Calculated properties

## Ba$_{3}$SSe$_{2}$ (P$\bar{6}$m2)
LDA results
theoretical band gap: 1.9 eV

## hexagonal Li$_{3}$P, +1% equibiaxial strain in (11$\bar{2}$0)
GW (G0W0@PBE) results
theoretical band gap: 1.5 eV

## SnSiC$_{2}$ (P$\bar{4}$m2), -1% equibiaxial strain in (100)
HSE06@PBE results
theoretical band gap: 1.8 eV

## Sn$_{2}$CTe$_{6}$ (C222)
r²SCAN results
theoretical band gap: 0.0 eV

## Mg$_{3}$Zn$_{3}$Ga$_{4}$N$_{8}$ (C2), lattice fixed to that of Mg$_{3}$Zn$_{3}$Al$_{4}$N$_{8}$
r²SCAN results
theoretical band gap: 1.7 eV

## α-Li$_{3}$N, +0.5% equibiaxial strain in (0001)
HSE06@PBE results
theoretical band gap: 2.1 eV
observed: unstrained Li3N (P6/mmm): band gap 2.2 eV (300 K)

## Fe$_{2}$CoNi$_{3}$B$_{6}$ (Amm2), -0.75% equibiaxial strain in (010)
revTPSS results
theoretical band gap: 0.0 eV

## GaAl (P$\bar{3}$m1), +1.2% equibiaxial strain in (0001)
LDA results
theoretical band gap: 0.0 eV

## hexagonal Rb$_{3}$Sb, +2.4% equibiaxial strain in (0001)
PBE0@PBE results
theoretical band gap: 1.2 eV
observed: unstrained Rb3Sb (β, cubic): band gap 1.0 eV

## RhRu$_{2}$Al$_{6}$ (C2/m), at 15 gigapascals
LDA results
theoretical band gap: 0.0 eV

## H$_{2}$TaNbO$_{6}$ (R32)
LDA results
theoretical band gap: 2.1 eV

## NbP (I41md), at 5 GPa
optB88-vdW results
theoretical band gap: 0.0 eV
observed: NbP (I41md) at ambient pressure: band gap 0 eV (a metal, no gap)

## NbSeTe (P3m1), -3.6% equibiaxial strain in (0001)
LDA results
theoretical band gap: 0.0 eV

## Tl$_{3}$NbSe$_{4}$ (I$\bar{4}$3m), -1% equibiaxial strain in (110)
PW91 results
theoretical band gap: 2.1 eV

## alpha-MoCl3 (C2/m), -1.2% biaxial strain in the (001) plane
HSE06@PBE results
theoretical band gap: 2.7 eV

## SnTi$_{2}$O$_{6}$ (C2), +0.5% equibiaxial strain in (001)
B3LYP+D3(BJ)-ATM results
theoretical band gap: 5.6 eV